Calculated properties

| Crystal | Space group | System | Theory | Result | observed |
|---|---|---|---|---|---|
| K$_2$Cd$_2$Te$_3$ | P4$_1$2$_1$2 | - | r²SCAN+rVV10 | average volume per atom 35.2 Å3/atom | - |
| ZrSi | Fm$\bar{3}$m | - | r2SCAN | average volume per atom 19.7 Å3/atom | ZrSi (Cmcm): volume 17.49 Å³/atom (diffraction) |
| TiVO$_3$ | R3c | - | r2SCAN | crystallographic density D$_x$ 4.77 g/cm3; E$_{compound}$ − E$_{competing}$ phases -24 meV/atom; crystal binding energy relative to isolated atoms 6.56 eV atom⁻¹ | - |
| D019 Ni$_3$Sn(0001) surface | - | spin polarization neglected | r2SCAN | electron work function 4.78 eV | - |
| SrInGaAs$_2$ | P6$_3$mc | - | r²SCAN with the gap of HSE06, with independent particles | 365 nm k value of the film 2.42; real part of the film's complex refractive index at 365 nm 4.11 | - |
| NdLu$_3$Ti$_4$O$_{14}$ | R32 | - | PBEsol | average volume per atom 11.7 Å3/atom | - |
| Ti$_3$Nb$_2$C$_3$N$_2$ | R$\bar{3}$m | spin-orbit: if heavy | anisotropic Eliashberg theory in r²SCAN | T$_c$ (anisotropic Eliashberg, r2SCAN, any SOC correction included) 10.1 K | - |
| WTc(201) surface | P4$_2$/mmc | - | r2SCAN | γ$_{surf}$ 3.22 J m⁻² | - |
| MnRuSn(130) surface | Cmcm | - | r2SCAN | γ$_{surf}$ 1.20 J m⁻² | - |
| Tl$_2$InGaTe$_4$ | I$\bar{4}$2m | temperature: 600, bands: hse06, carriers: electrons, doping: 19 | strained cells' stresses (r²SCAN+rVV10) | longitudinal elastic stiffness given to AMSET 49 GPa | - |
| Ag$_2$BeSiO$_4$ | P1 | element: Ag | r²SCAN, harmonic | r2SCAN frequency of the lowest optical mode at Γ (negative values denote imaginary frequencies) 52 cm-1; largest vibrational wavenumber at the Brillouin-zone centre (r2SCAN, LO shift omitted) 977 cm-1; min. cell-doubling phonon freq. (r2SCAN, imaginary as negative) 40 cm-1; frequency of the leading phonon instability in r²SCAN (negative, 0 if no mode is unstable) 0 cm-1; highest lattice vibrational frequency from the r2SCAN meta-GGA 998 cm-1; mean phonon wavenumber at the r²SCAN level 413 cm-1 | - |
| KNaP6 | P1 | - | HSE06 | calculated E$_g$^dir 2.48 eV | - |